Simulation summary

* Lu4Zr3TiO14 [#166]: OFR2 (remark: doubtful: it includes the strain energy of another functional's geometry) energy relative to the composition-weighted average of Lu2Ti2O7 and Lu2Zr2O7 in their Fd-3m forms 2.878 meV/atom
* tetradymite-type Bi2Se2Te: HSE06+D3(BJ) computed maximum gap around the Fermi energy 1.275 eV, computed energy of the lowest unoccupied state relative to the highest occupied state 1.275 eV; vs experiment: Bi2Se2Te (alloy, R-3m): band gap 0.25 eV (ARPES at 10-80 K)
* Ir2PtNiAl4 [P4mm]: HSE06 hybrid DFT density of states N(E) averaged over approximately E_F ± 0.4 eV 0.191 states/eV per atom
* In2NP [Cm], neutral P vacancy (site 2 of 3), 36-atom cell, from the pure elements: r2SCAN-L (remark: doubtful: it includes the strain energy of another functional's geometry) energy of formation 1.3 eV
* MnCoO4 [#74]: r2SCAN meta-GGA largest local magnetic moment (spin contribution) 2.649 μ_B
* Ti4CSb2, (001) slab, about 14 Å thick (on the ordered crystal's own axes), with V for the outermost Ti: DFT (PBEsol) work function Φ 4.0 eV
* NiWO4 [P2/c]: r2SCAN meta-GGA (remark: not the ground state) a-axis length 4.583 Å, lattice parameter b 5.661 Å, cell parameter along the c axis 4.903 Å; vs experiment: a = 4.599, b = 5.664 Å (monoclinic wolframite, 300 K, powder XRD, on the paper's own axes)
* monoclinic ZrO2 [#14], substitutional W on the Zr site, 1 in 8: r2SCAN meta-GGA (remark: doubtful: differences from other cells or methods may come from unequal k-meshes, smearings or other settings) largest local magnetic moment (spin contribution) 1.045 μ_B
* (0001)-oriented PtNi2Cu3 surface [#166], 18.8 Å film: DFT (PBEsol) magnetic moment per atom 0.1 μB/atom
* Ag2Ga2SSe3 [#5]: HSE06 hybrid DFT median optical excitation energy 6.123 eV
* brownmillerite Ba2In2O5, substitutional Ti on the In site (4-fold site), 1 in 8: r2SCAN meta-GGA computed maximum gap around the Fermi energy 1.314 eV, computed energy of the lowest unoccupied state relative to the highest occupied state 0.000 eV; vs experiment: Ba2In2O5 (Ima2): optical gap 2.94 eV (at an unstated temperature, by diffuse reflectance spectroscopy, on a polycrystal)
* TiTa2NbC4 [P4mm], Zr substituting for Ta (site 1 of 2), 1 in 8: DFT (PBEsol) density of states N(E) averaged over approximately E_F ± 0.4 eV 0.310 states/eV per atom